Q: What does r2SCAN+rVV10 give for YbC6 (space group P63/mmc)?
A: The V/N is 10.1 A^3/atom.

Q: What does DFT-r2SCAN give for Si: the Si(001) surface with 3 Ge and 1 Si added, structure 398a27?
A: The energy relative to the starting structure is -2.03 eV.

Q: What does RPBE give for tetragonal La2MgCu2(2 0 1) surface (space group P4/mbm, #127)?
A: The activation barrier E_a for NH3(ads) dissociation calculated with the RPBE functional is 1.02 eV, the DFT-RPBE NH3 dissociation barrier starting from the gas-phase molecule is 0.47 eV, the DFT-RPBE energy of side-by-side NH3 dissociation products is -1.15 eV, the RPBE energy of the NH3 dissociation transition state relative to the gas-phase molecule and clean surface is 0.47 eV and the RPBE molecular adsorption energy of NH3 is -0.56 eV.

Q: What does DFT-r2SCAN give for Ti3Nb2Ge3 (space group Cm)?
A: The crystal density is 6.91 g/cm3, the cohesive energy per atom is 5.47 eV/atom and the density of states at the Fermi level is 0.56 per eV per atom.

Q: What does our DFT code (PBEsol) give for HfO2: polar orthorhombic HfO2 with 2 H added, in charge state +2, structure 0f9328?
A: The energy relative to the starting structure is -0.69 eV.

Q: What does vdW-DF-cx give for tetragonal ThNCl (space group P4/nmm, #129)?
A: The total magnetic moment per atom is 0.00 Bohr magnetons per atom.

Task: estimate the HSE (32% exact exchange) result for Sn-doped Al35Ga10B3N48.
Answer: excess energy over the unstrained binary constituents 117 meV per cation

Q: What does PET-MAD give for tetragonal YZrGe(0 0 1) surface (space group I4/mmm, #139)?
A: The machine learning force field (MLFF) energy of nondissociative NH3 adsorption at MLFF-relaxed geometries is -0.89 eV.

Task: estimate the DFT-HSE06 result for tetragonal TbBi2O4Cl (space group P4/mmm, #123) (remark: 4f levels left out).
Answer: calculated smallest direct gap 2.75 eV

Task: estimate the HSE06 with PBEsol spin-orbit and vibrational shifts result for Cu2O, doped with 10^18 cm⁻³ Li, grown at 1100 °C with anion share 0.7 and 10^−2 bar of hydrogen, annealed at 400 °C (remark: hydrogen from H2 or its compound with the anion, whichever gives it the lower chemical potential).
Answer: acceptor ionization energy 0.145 eV

Q: What does DFT-r2SCAN give for hexagonal TmGaO3 (space group P63cm, #185)?
A: The average surface energy γ_avg of the Wulff particle is 1.29 J m⁻² and the flatness of the equilibrium crystal shape is 1.

Task: estimate the DFT-r2SCAN result for rhombohedral KYTh3As5(0001) surface (space group R3m, #160) (alternative termination).
Answer: surface energy 0.73 J m⁻²

Task: estimate the VASP (PBEsol with hybrid band edges) result for diamond (C) with 10^17.3 cm⁻³ of boron incorporated during growth at 850 °C (remark: an upper limit).
Answer: log₁₀(compensating charge density/cm⁻³) 12

Task: estimate the r2SCAN+rVV10 result for the (010) surface of TlSbO2 (space group C2/c).
Answer: ionisation energy I at the semilocal level 4.65 eV and semilocal electron affinity χ = E_vac − E_C 3.31 eV

Q: What does DFT-HSE06 give for tetragonal ThOSe (space group P4/nmm, #129)?
A: The calculated smallest direct gap is 1.58 eV.
Measurements on ThOSe (P4/nmm) find a band gap of 1.65 eV (single crystal, single-crystal optical absorption).

Task: estimate the DFT-r2SCAN result for monoclinic LaTaO4 (space group P21/c).
Answer: V/N 13.7 A^3/atom
Measurements on LaTaO4 (P21/c) find a volume of 13.63 Å³/atom (diffraction).

Q: What does VASP (PBEsol) give for aluminum-doped silicon with a dopant concentration of 10^20.25 cm⁻³, grown at 1200 °C under a hydrogen partial pressure of 10^−1 bar and subsequently annealed at 300 °C (remark: in holes, at the solubility limit)?
A: The log10 doping limit (cm⁻³) is 19.68.

Q: What does DFT-r2SCAN give for cubic NbICl (space group F-43m, #216)?
A: The E_form is -0.96 eV/atom.

Q: What does DFT-r2SCAN give for ZrIr2Si2 (space group I4/mmm)?
A: The V/N is 15.5 A^3/atom.

Q: What does our DFT code (PBEsol) give for TiN(001) surface structure no. 650104 (atoms added: 1 Cl and 2 O, atoms removed: 1 N)?
A: The energy relative to the starting structure is 2.22 eV.

Task: estimate the DFT-r2SCAN result for Ni2ZrGa (space group P63/mmc).
Answer: V/N 14.4 A^3/atom
Experiment gives Ni2ZrGa (Fm-3m) a volume of 14.21 Å³/atom (diffraction).

Q: What does DFT-r2SCAN give for HeTi8Mo4Al4 (space group I4/mmm) (no spin)?
A: The crystal density is 5.51 g/cm3, the cohesive energy per atom is 4.52 eV/atom and the density of states at the Fermi level is 0.587 per eV per atom.

Q: What does r2SCAN+rVV10 give for UTaO5F (space group P21/c)?
A: The crystal density is 7.25 g/cm3, the formation energy with respect to competing phases is 33 meV per atom and the cohesive energy per atom is 6.92 eV/atom.

Task: estimate the VASP (PBEsol) result for 800 °C-grown Ge with 10^20.25/cm³ Ga doping.
Answer: μ − μ_sat -0.528 eV

Task: estimate the r2SCAN+rVV10 result for tetragonal SrPd2Si2(1 0 3) surface (space group I4/mmm, #139).
Answer: surface energy 1.12 J m⁻²

Q: What does DFT-r2SCAN give for Ba4Pd11Cd2 (space group C2/m)?
A: The V/N is 22.2 A^3/atom.

Q: What does r2SCAN+rVV10 give for monoclinic Ba13Pd2Pt5 (space group C2/m, #12)?
A: The crystal density is 5.73 g/cm3, the formation energy with respect to competing phases is 14 meV per atom, the cohesive energy per atom is 4.03 eV/atom and the density of states at the Fermi level is 0.48 per eV per atom.

Q: What does DFT-r2SCAN give for trigonal MgRh3Te6 (space group P-31m, #162)?
A: The crystal density is 7.38 g/cm3, the cohesive energy per atom is 3.70 eV/atom and the density of states at the Fermi level is 0.199 per eV per atom.

Task: estimate the r2SCAN+rVV10 result for rhombohedral Y2GeBr2 (space group R-3m, #166).
Answer: E_form -1.70 eV/atom

Task: estimate the DFT-PBE result for CuBe2 (space group Fd-3m).
Answer: total magnetic moment per atom 0.00 Bohr magnetons per atom

Task: estimate the DFT code (r2SCAN) result for WSe2 containing 10^20.3 Nb atoms/cm³, grown at 1100 °C and anion richness 0.7 (0 = anion-poor, 1 = anion-rich).
Answer: log₁₀ of the hole density in cm⁻³ 20.30, acceptor ionization energy 0.0823 eV and μ − μ_sat -0.506 eV

Task: estimate the PBE with spin-orbit coupling, by independent particles and with the shift to HSE06's gap, where absorption reaches 1 per μm result for rhombohedral Rb2GeTeO6 (space group R3, #146) (gap: HSE06, wavelength: 589, thickness: 500) (remark: by direct transitions alone, 0.56 eV above the indirect gap).
Answer: photon energy at α = 1 × 10⁴ cm⁻¹ including spin-orbit coupling (SOC) 5.14 eV